compound & space group & case & functional & remark & result & expt. \\
\hline
HfW₂Sn & P2₁/m, No. 11 & - & r2SCAN meta-GGA & - & computed band gap 0.0 eV & - \\
PbSn₅Te₆ & C2/m, No. 12 & (010) slab, t_film = 20.1 Å & HSE06 hybrid DFT & - & computed direct band gap 0.425 eV & - \\
Pd₂GeO₆ & C2/m, No. 12 & two-dimensional (2D) nanosheet, layer count 2 & DFT (PBEsol) & - & hole effective mass mh* harmonically averaged over directions 2.382 m₀ & - \\
RhAg2F8 & C2/m & (001) surface, 8.7 Å film & r2SCAN meta-GGA & - & net spin moment 0.3 μ_B/atom & - \\
RhPt2B & Pmmn & - & r2SCAN meta-GGA & - & DOS near EF (about ±0.4 eV) 0.653 states/eV per atom & - \\
Ga₂Al₂PAs₃ & Fmm2, No. 42 & neutral interstitial As, supercell size: 40 atoms & HSE06 hybrid DFT & - & computed widest DOS gap near the Fermi level EF 0.830 eV; computed energy gap between occupied and unoccupied states 0.000 eV & - \\
chalcopyrite ZnSnAs2 & I-42d & - & GW (G0W0@r2SCAN) & - & computed widest DOS gap near the Fermi level EF 0.522 eV; computed energy gap between occupied and unoccupied states 0.522 eV & band gap 0.7 eV (polycrystal, thermal gap from Arrhenius slope of high-temperature conductivity) \\
Cu2HgSnTe4 & I-42m & Cr substituting for Sn, 1 in 4 & r2SCAN+rVV10 & doubtful: the moment doesn't fit the electron count, so bands are partly filled on this k-mesh & net magnetic moment of the simulation cell (spin only) 2.211 Bohr magnetons; maximum local spin moment 3.367 Bohr magnetons & - \\
PbB₂ZrO₆ & R3̄, No. 148 & Ga-on-Pb substitution, site fraction 1/7 & r2SCAN meta-GGA & - & substitution energy E_sub 2.2 eV & - \\
hexagonal WSi2 & P6222 & Ti substituting for Si, 1 in 18 & vdW-DF-cx & - & computed energy gap between occupied and unoccupied states 0.000 eV & - \\
IrPdNi4Ge4Si2 & I4mm & - & MACE-MPA-0 (machine-learned potential) & - & incompressibility 126 GPa & - \\
Fr₂WBr₆ & Fm3̄m, No. 225 & (111) slab, t_film = 18.5 Å & PET-MAD-S 1.6 (machine-learned potential) & - & surface formation energy 0.1 J m⁻² & - \\
Np₂NSb & R3̄m, No. 166 & C-on-N substitution, with 14.3% carbon & DFT-LDA & doubtful: it relaxed to a cell whose proportions differ from the given one's by over 8% & DOS near EF (about ±0.4 eV) 2.339 states/eV per atom; spin polarisation in the vicinity of the Fermi level 56.25 %; net magnetic moment of the simulation cell (spin only) 39.25 Bohr magnetons; maximum local spin moment 2.292 Bohr magnetons & - \\
Y₂IrNi & Fm3̄m, No. 225 & (110) slab, t_film = 4.8 Å & BLYP & - & DOS near EF (about ±0.2 eV) 0.602 states/eV per atom & - \\
Ti₂AlC MAX phase & - & S-on-C substitution, site fraction 1/8 & r2SCAN meta-GGA & - & substitution energy E_sub 0.1 eV & - \\
Mg₂HgZn₂Te₅ & Imm2, No. 44 & (100) slab, t_film = 8.9 Å & r2SCAN meta-GGA & - & surface formation energy 0.3 J m⁻² & - \\